DFT (PBE) gives Si4Ge3C (P-43m) (+3% biaxial strain in the (111) plane) a calculated bandgap of 0.00 eV. LAK predicts that RuCrCN (P-6m2) has an electronic DOS in a window of about ±0.2 eV centered on the Fermi energy of 0.582 states/eV per atom. MACE-MPA-0 (machine-learned potential) gives MnFe5Sn2Ge2 (Cm) a lowest zone-center optical phonon frequency (negative if imaginary) of 75.91 cm-1. EAM (force field) predicts that Fe2NiCu (Cm) has a lowest zone-center optical phonon frequency (negative if imaginary) of 101.9 cm-1. DFT-LDA predicts that a sheet of ZrPtSe2Te2 has an enthalpy of formation of -0.62 eV atom⁻¹. DFT (PBE) predicts that Ba2TiSnO6 (Pmm2) has a calculated Eg^dir of 2.250 eV. DFT (PBE) predicts that IrWO5 (Amm2) (-0.8% biaxial strain in the (001) plane) has a calculated bandgap of 0.00 eV. PET-OMat-S (machine-learned potential) gives VWN2 (P-3m1) an elastic stiffness coefficient c44 of 284.3 GPa, a Poisson's ratio (Hill) of 0.228, a vL (polycrystal) of 7.577 km s⁻¹, a vt (polycrystal) of 4.498 km s⁻¹ and a Debye characteristic temperature from elastic data of 700.4 K. PBE+U gives Ba3SrV2O9 (P63/mmc) a maximum atom-resolved spin moment of 0.000 μB. r2SCAN meta-GGA predicts that VAsCl (P3m1) (+3% (0001) biaxial strain) has an electronic DOS in a window of about ±0.2 eV centered on the Fermi energy of 0.533 states/eV per atom, a spin polarization ratio near the Fermi energy of 48.29 % and a maximum atom-resolved spin moment of 1.095 μB. In experiments on CsPbCl3 (Pm-3m), the volume is 35.22 Å³/atom (diffraction). PET-OMat-S (machine-learned potential) predicts that cubic CsPbCl3 (Pm-3m) has an average volume per atom of 37.7 A^3/atom. Experimentally, AuSe (β, C2/m) has a band gap of 0.7 eV (bulk). PBE+D4 gives AuSe (Fm-3m) a calculated bandgap of 0.00 eV. DFT (PBE) gives LaCuOS (P4/nmm) (+1% (110) biaxial strain) a lowest zone-center optical phonon frequency (negative if imaginary) of 55.29 cm-1, a relative permittivity εr (electronic contribution, averaged over directions) of 7.347 and a directionally averaged long-wavelength refractive index of 2.711. non-SCC DFTB+LJ (tight binding) gives BN (Fmm2) (remark: doubtful: it includes the strain energy of another functional's geometry) a relative energy E_rel (reference: P63/mmc structure) of 3.83 meV/atom. DFT (PBEsol) predicts that Be3ZnO3Se (Pm) (under uniaxial strain of +1.5% in the [100] direction) (remark: doubtful: the gap is so narrow that the bands may be inverted) has an electron effective mass m* of 0.36 m_e. PBE+D3(BJ) gives As4O4SeTe (C2/m) an average distance from the As site to its first coordination shell of 2.161 Å. Experimentally, NiFe (alloy, Fm-3m) has a Debye temperature of 419 K (from elastic constants, from low-temperature single-crystal elastic constants). MEAM (force field) predicts that tetrataenite (NiFe) has an elastic stiffness coefficient c44 of 81.32 GPa, a Poisson's ratio (Hill) of 0.326, a vL (polycrystal) of 5.761 km s⁻¹, a vt (polycrystal) of 2.929 km s⁻¹ and a Debye characteristic temperature from elastic data of 432.9 K. When InNbO4 (P2/c) is measured, the volume is 11.96 Å³/atom (diffraction). PET-OMAD-S (machine-learned potential) predicts that InNbO4 (P2/c) has an average volume per atom of 12.1 A^3/atom. SCAN gives Pd2Si (P63/mmc) (at 10 GPa) an electronic DOS in a window of about ±0.2 eV centered on the Fermi energy of 0.412 states/eV per atom. DFT-LDA predicts that Zn4S3Se (P3m1) has an average volume per atom of 19.3 A^3/atom. revPBE gives Co2PtPdSi2 (P-4m2) (under uniaxial strain of +3% in the [001] direction) an electronic DOS in a window of about ±0.2 eV centered on the Fermi energy of 0.537 states/eV per atom. PBE+D3(BJ) gives FeOCl-type TiNBr (under uniaxial strain of -4.5% in the [001] direction) a lowest zone-center optical phonon frequency (negative if imaginary) of 79.36 cm-1. DFT (PBE) predicts that LaBiFe2O6 (R3) has an average volume per atom of 12.6 A^3/atom. DFT (PBEsol) predicts that Mo2WO9 (P-3m1) has an average volume per atom of 13.6 A^3/atom. r2SCAN meta-GGA predicts that TaV2N3 (Cm) has an electronic DOS in a window of about ±0.2 eV centered on the Fermi energy of 0.093 states/eV per atom. DFT-LDA gives SnMoO5 (Amm2) (remark: doubtful: it includes the strain energy of another functional's geometry) an enthalpy of formation of -2.02 eV atom⁻¹. PET-OMat-S (machine-learned potential) predicts that BiNbSe4 (Cm) (remark: without LO-TO splitting) has a highest optical phonon frequency at Γ of 248 cm-1. revPBE gives WCrO6 (P4/mmm) an enthalpy of formation of -1.62 eV atom⁻¹. PET-OMat-S (machine-learned potential) gives ZrTi5N6 (C2/m) (-2% (001) biaxial strain) an average volume per atom of 9.8 A^3/atom. DFT (PBEsol) predicts that LiAlO2 (R3m) has a relative energy E_rel (reference: P3m1 structure) of -180.5 meV/atom. GFN1-xTB (tight binding) predicts that Ge15Si (P3m1) has an average volume per atom of 24.2 A^3/atom. rVV10 predicts that HfV (P-6m2) has a magnetization M of 0.55 μ_B/atom.